Calculated properties

PET-OMat-S (machine-learned potential) run on Ni4Cu (I4/m) finished: atomic volume = 11 Å³ per atom
PBEsol run on V-Mo-Ru compound V3Mo2Ru (No. 123) finished: atomic volume = 14 Å³ per atom
r2SCAN run on Hf-Pd-In compound HfPd6In (No. 123) finished: atomic volume = 16 Å³ per atom
r2SCAN run on Sc-Mn-Al compound Sc4MnAl3 (No. 123) finished: atomic volume = 19 Å³ per atom
PET-MAD-S 1.6 (machine-learned potential) run on LiRbH2Br2Cl2 (No. 5) finished: atomic volume = 26 Å³ per atom
MACE-MPA-0 (machine-learned potential) run on hafnium zirconium titanium nitride HfZr2TiN2 (No. 38) finished: atomic volume = 15 Å³ per atom
r2SCAN run on indium aluminum nitride InAl2N3 (No. 9) finished: atomic volume = 12 Å³ per atom
SevenNet-0 (machine-learned potential) run on Ca4BiSb3O14 (C2/m) finished: atomic volume = 14 Å³ per atom
HSE06 run on barium thorium copper selenide Ba2ThCu2Se5 (No. 12) finished: atomic volume = 27 Å³ per atom
r2SCAN run on Pb5SnSeTe5 (No. 6) finished: atomic volume = 34 Å³ per atom
SG4 run on SrIrCoO6 (P312) finished: atomic volume = 13 Å³ per atom
SCAN+rVV10 run on Mg2SeI2 (No. 164) finished: atomic volume = 28 Å³ per atom
PBEsol run on platinum nickel germanide PtNiGe2 (No. 11) finished: atomic volume = 15 Å³ per atom
SevenNet-0+D3(BJ) (machine-learned potential) run on GaIn3Se2S2 (No. 6) finished: atomic volume = 27 Å³ per atom
r2SCAN run on La-Pd-Rh-Hg compound LaPdRh3Hg (No. 160) finished: atomic volume = 18 Å³ per atom
r²SCAN+rVV10 run on Sc-Co-Au compound Sc4Co2Au (No. 166) finished: atomic volume = 18 Å³ per atom
PBEsol run on niobium vanadium molybdenum silicide Nb3VMo2Si2 (No. 25) finished: atomic volume = 15 Å³ per atom
PBEsol run on titanium molybdenum aluminum carbide TiMoAlC (No. 186) finished: atomic volume = 13 Å³ per atom
MEAM (force field) run on Mo (Pm-3n) finished: atomic volume = 16 Å³ per atom [measured: Mo (Im-3m): volume 15.59 Å³/atom (diffraction)]
PET-OMAD-S (machine-learned potential) run on zirconium titanium vanadium nitride Zr2TiVN4 (No. 160) finished: atomic volume = 10 Å³ per atom
PET-OMat-S (machine-learned potential) run on barium cobalt fluoride BaCo2F6 (No. 162) finished: atomic volume = 16 Å³ per atom
r2SCAN run on molybdenum cobalt silicide Mo2Co3Si4 (No. 44) finished: atomic volume = 14 Å³ per atom
PBEsol run on niobium gallium carbide Nb3GaC (No. 63) finished: atomic volume = 15 Å³ per atom
HSE06 run on PbK2SeTe (No. 11) finished: atomic volume = 42 Å³ per atom